Computed values

| Formula | Symmetry | System | Functional | Cell volume per atom [Å³/atom] | lab value |
|---|---|---|---|---|---|
| Nb₁₆CuPt | Cmmm, No. 65 | - | r2SCAN meta-GGA | 17 | - |
| NbTi₃Se₆Te₂ | P3m1, No. 156 | - | rev-vdW-DF2 | 23 | - |
| InGa3BAs5 | R3m | at 8 GPa | r2SCAN meta-GGA | 20 | - |
| Cu2GeTe3 | Cc | - | PET-OMAD-S (machine-learned potential) | 26 | - |
| C₅H₅FIN | P2₁/m, No. 11 | pressure: 3 GPa | PET-OMAD-S+D3(BJ) (machine-learned potential) | 11 | - |
| HgZn₂Cd₂STe₄ | P1, No. 1 | ordered P1 structure with 50% unlike-atom pairs | PET-OMat-S (machine-learned potential) | 31 | - |
| Pt2CuAl4 | R-3m | - | MACE-MPA-0 (machine-learned potential) | 15 | - |
| Zn₄SnSiO₈ | P3m1, No. 156 | - | r2SCAN meta-GGA | 11 | - |
| Hf₃ZrSe₇Te | P3m1, No. 156 | - | r2SCAN+rVV10 | 26 | - |
| MgCdY₆In₄ | P4/mmm, No. 123 | - | HSE06 hybrid DFT | 26 | - |
| Cu3Pb | Pmmn | - | r2SCAN meta-GGA | 16 | - |
| Ag₃P₁₁ | Cm, No. 8 | - | HSE06 hybrid DFT | 21 | volume 20.31 Å³/atom (diffraction) |